DFT results

4H-Ge, -4.5% biaxial strain in the (0001) plane, other dimensions held | PBEsol (remark: without LO-TO splitting) | highest optical phonon frequency at Γ: 314 1/cm [experiment: unstrained Ge (diamond, Fd-3m): highest zone-centre phonon 300.7 cm⁻¹ (single crystal, 298 K, Raman scattering)]
CaF2-type CoSi2, +2% uniaxial strain along [111] | LDA (remark: without LO-TO splitting) | highest optical phonon frequency at Γ: 348 1/cm
Al4PN3 (P-43m) | LDA (remark: without LO-TO splitting) | highest optical phonon frequency at Γ: 591 1/cm
beta-NiAl, +1.5% biaxial strain in the (001) plane, other dimensions held | PBEsol (remark: without LO-TO splitting) | highest optical phonon frequency at Γ: 286 1/cm
TlGaS2, sheet, +2% biaxial strain in its plane | PET-MAD-S 1.6 (machine-learned potential) (remark: without LO-TO splitting) | highest optical phonon frequency at Γ: 301 1/cm
rock-salt ZrC (Fm-3m) | PBE (remark: without LO-TO splitting) | highest optical phonon frequency at Γ: 419 1/cm [experiment: zone-centre TO phonon 13 THz, or 434 cm⁻¹ (zone-centre optical mode, TO and LO not distinguished)]
CuAu-ordered Ga2AsSb (P-4m2), -1.2% biaxial strain in the (001) plane | PBEsol (remark: without LO-TO splitting) | highest optical phonon frequency at Γ: 248 1/cm
Cd3Hg3Zn2Se8 (Cmm2), +0.8% biaxial strain in the (001) plane | PET-OMat-S (machine-learned potential) (remark: without LO-TO splitting) | highest optical phonon frequency at Γ: 193 1/cm
B2AlSb3 (Imm2) | MACE-MPA-0 (machine-learned potential) (remark: without LO-TO splitting) | highest optical phonon frequency at Γ: 438 1/cm
Ni2HgSi (P4/mmm) | PET-OMat-S (machine-learned potential) (remark: without LO-TO splitting) | highest optical phonon frequency at Γ: 319 1/cm
MoSSe (P-6m2) | LDA (remark: without LO-TO splitting) | highest optical phonon frequency at Γ: 464 1/cm [experiment: MoSSe (Janus 2H-type monolayer, P3m1): highest zone-centre phonon 444 cm⁻¹ (monolayer, 10 K, Raman)]
LaSO (Cmce) | r2SCAN (remark: without LO-TO splitting) | highest optical phonon frequency at Γ: 503 1/cm [experiment: highest zone-centre phonon 498 cm⁻¹ (powder, Raman)]
trigonal Se (P3221) | WC (remark: doubtful: it relaxed to a cell whose proportions differ from the given one's by over 8%; without LO-TO splitting) | highest optical phonon frequency at Γ: 199 1/cm [experiment: highest zone-centre phonon 233 cm⁻¹ (trigonal, vibrational spectroscopy)]
rhombohedral KAsF6, -3% uniaxial strain along [11-20] | PBE (remark: without LO-TO splitting) | highest optical phonon frequency at Γ: 644 1/cm [experiment: unstrained KAsF6 (R-3): highest zone-centre phonon 703 cm⁻¹ (powder, infrared absorption)]
Ir2Ni2GeSi (P-6m2) | MACE-MPA-0 (machine-learned potential) (remark: without LO-TO splitting) | highest optical phonon frequency at Γ: 334 1/cm
GaAlSb2 (P-4m2), at 1 GPa | PBE (remark: without LO-TO splitting) | highest optical phonon frequency at Γ: 322 1/cm
CuGaTi2O6 (R3) | PBE (remark: without LO-TO splitting) | highest optical phonon frequency at Γ: 667 1/cm
YbMg2Sb2 (P-3m1), -1.5% biaxial strain in the (0001) plane | PET-OMat-S (machine-learned potential) (remark: doubtful: it relaxed to a cell whose proportions differ from the given one's by over 8%; without LO-TO splitting) | highest optical phonon frequency at Γ: 232 1/cm
B2 CoAl | PBEsol (remark: without LO-TO splitting) | highest optical phonon frequency at Γ: 342 1/cm
BiSb (R3m) | LDA (remark: without LO-TO splitting) | highest optical phonon frequency at Γ: 122 1/cm
Sc3Ga2N5 (C2/m), on the lattice of Sc3Al2N5 | PBE (remark: without LO-TO splitting) | highest optical phonon frequency at Γ: 622 1/cm
Bi2Te3, 2D slab | LDA (remark: without LO-TO splitting) | highest optical phonon frequency at Γ: 151 1/cm
B2 ScAg | PBEsol+U (remark: without LO-TO splitting) | highest optical phonon frequency at Γ: 167 1/cm
GeSiO4 (Cmmm), -1% biaxial strain in the (001) plane | PBEsol (remark: without LO-TO splitting) | highest optical phonon frequency at Γ: 900 1/cm